[PET-OMAD-S (machine-learned potential)] WMo₃N₄ (space group P3̄m1, trigonal): bulk modulus B = 352 GPa
[DFT (PBEsol)] Rb2TaNbO6 (space group Fm-3m): bulk modulus B = 194 GPa
[DFT (PBE)] CsCl-type LaAg (space group Pm3̄m, cubic): bulk modulus B = 51 GPa [lab value: bulk modulus = 48.9 GPa (270 K, from measured elastic constants)]
[DFT (PBE)] CsCl-type RhAl: bulk modulus B = 194 GPa